| Formula | Symmetry | Case | Functional | Remark | Result | observed |
|---|---|---|---|---|---|---|
| CrCo2Al | Fm-3m | biaxial ε∥ = -1%, (001) plane | HSE06 | - | density of electronic states g(E) within roughly 0.2 eV on either side of the Fermi level 0.283 states/eV per atom; spin polarization near EF 86.62 %; maximum site-projected spin moment 1.253 μB; strain-induced change in total energy 1.867 meV atom⁻¹; mean biaxial stress (tension positive) -2.770 GPa | - |
| Pd2CuSn4 | R-3m | (10-10) in-plane biaxial strain of +1.6%, no out-of-plane cell relaxation | PBEsol | without LO-TO splitting | highest optical phonon frequency at Γ 201 cm⁻¹ | - |
| BaHBrCl | Pm | P = 4 GPa | HSE06 | - | theoretical minimum direct energy gap 6.431 eV | - |
| CsCl-type NiMn | - | - | HSE06 | - | volume 13.0 Å3/atom | volume 13.23 Å³/atom (diffraction) |
| MoBr6 | R-3 | P = 8 GPa | PBEsol+DMFT | - | largest persistent d-electron local moment in the paramagnet 0.095 μB; maximum equal-time d-shell moment 1.779 μB; ratio of the quasiparticle effective mass to the band mass 1.083 | - |
| Cu2MoBr6 | R-3 | - | TM | - | net magnetization 0.22 μ_B/atom | - |
| Al2B3N4As | Imm2 | at the lattice parameters of Al2B3N4P | HSE06 | - | theoretical minimum direct energy gap 1.171 eV | - |
| NbMoS2Se2 | P-6m2 | - | LDA | - | density of electronic states g(E) within roughly 0.2 eV on either side of the Fermi level 0.547 states/eV per atom | - |